Calculated properties

[LDA] Sc2ZrAs2S2 (Pmmm), +1.5% biaxial strain in the (010) plane: mean atomic volume = 20.7 Å3/atom
[LDA] ScCo6Ge6 (P6/mmm): mean atomic volume = 12.5 Å3/atom
[PBEsol] MnBiO4 (Cmcm): mean atomic volume = 11.8 Å3/atom
[MACE-MPA-0 (machine-learned potential)] GeMoSi (P4mm): mean atomic volume = 14.5 Å3/atom
[MACE-MPA-0 (machine-learned potential)] CsLuMn₂O₆ (P-6m2), P = 1.5 GPa: mean atomic volume = 12.5 Å3/atom
[r²SCAN] Dy₃Ni₄Sb₄Y (P-43m), P = 12 GPa: mean atomic volume = 19.1 Å3/atom
[LDA] BiFe₂O₆Sc (R3), ↑↓↑↓ spin stacking of (0001) planes: mean atomic volume = 10.9 Å3/atom
[r2SCAN+SOC] rock salt tantalum monocarbide (Fm-3m): mean atomic volume = 11.1 Å3/atom [expt.: volume 11.04 Å³/atom (diffraction)]
[PBE] Co₃Ni₅Si₈ (Pm), +2% uniaxial strain parallel to [001]: mean atomic volume = 12.1 Å3/atom
[PET-OMAD-S (machine-learned potential)] O₆PbSrTi₂ (P4/mmm), P = 12 GPa: mean atomic volume = 11.2 Å3/atom
[LDA] silicon-III: mean atomic volume = 17.6 Å3/atom [expt.: volume 18.26 Å³/atom (diffraction)]
[MACE-MPA-0 (machine-learned potential)] PtSi₄Ta₃ (Pm), +2% equibiaxial strain in (001) (remark: doubtful: it relaxed to a cell whose proportions differ from the given one's by over 8%): mean atomic volume = 15.4 Å3/atom
[PBEsol] CsCl-type AuMg: mean atomic volume = 17.3 Å3/atom [expt.: volume 17.31 Å³/atom (diffraction)]
[Stillinger-Weber (force field)] CdSe₂Zn (Cm), -2.4% equibiaxial strain in (001): mean atomic volume = 24.4 Å3/atom
[PBE] WSe3 (Pm-3m): mean atomic volume = 30.3 Å3/atom
[PET-OMat-S (machine-learned potential)] Fe₃RuSi₄ (R3): mean atomic volume = 11.6 Å3/atom
[PBE+D3(BJ)] zirconium(IV) chloride (P2/c): mean atomic volume = 27.6 Å3/atom [expt.: volume 27.82 Å³/atom (diffraction)]
[PBEsol] Sc2NbVAl4Sb4 (C222), -1.6% biaxial strain in the (010) plane: mean atomic volume = 18.5 Å3/atom
[MACE-MPA-0 (machine-learned potential)] Ti2CSi (R-3m), +0.75% biaxial strain in the (10-10) plane: mean atomic volume = 13.2 Å3/atom
[PBEsol] CrHf₄N₆Nb (P-3m1), +2.4% uniaxial strain parallel to [0001]: mean atomic volume = 10.8 Å3/atom
[GFN1-xTB (tight binding)] NbS₄W (P-6m2): mean atomic volume = 16.8 Å3/atom
[PET-OMat-S (machine-learned potential)] HfO₆SiSr₂ (P4/mmm), P = 5 GPa: mean atomic volume = 12.0 Å3/atom
[PW91] HfN₆Ti₄Zr (C2/m): mean atomic volume = 10.5 Å3/atom
[r²SCAN] sodium lanthanum titanate (Fm-3m), P = 12 GPa: mean atomic volume = 11.0 Å3/atom
[PBEsol] Zr2VN3 (C2/m), +1% biaxial strain in the (001) plane: mean atomic volume = 11.1 Å3/atom
[SevenNet-l3i5 (machine-learned potential)] Al₈Cu₂PtRu (C2), -0.5% equibiaxial strain in (001): mean atomic volume = 15.4 Å3/atom
[optB88-vdW] Nb₂RuSi₄Zr (Pm): mean atomic volume = 15.8 Å3/atom
[SevenNet-l3i5 (machine-learned potential)] AlCo₂Mo (Fm-3m), -1.5% uniaxial strain parallel to [001]: mean atomic volume = 12.7 Å3/atom
[GFN1-xTB (tight binding)] C₅GeSi₄ (Imm2), P = 4 GPa: mean atomic volume = 11.2 Å3/atom
[EAM (force field)] platinum dialuminide (I4/mmm), -2% equibiaxial strain in (001): mean atomic volume = 15.4 Å3/atom [expt.: unstrained PtAl2 (Fm-3m): volume 17.20 Å³/atom (diffraction)]
[PET-MAD-S 1.6+D3(BJ) (machine-learned potential)] CsF₆Rb₂Sc (I4/m), -2.4% equibiaxial strain in (110): mean atomic volume = 19.5 Å3/atom
[LDA] δ-niobium mononitride: mean atomic volume = 10.3 Å3/atom [expt.: volume 10.57 Å³/atom (diffraction)]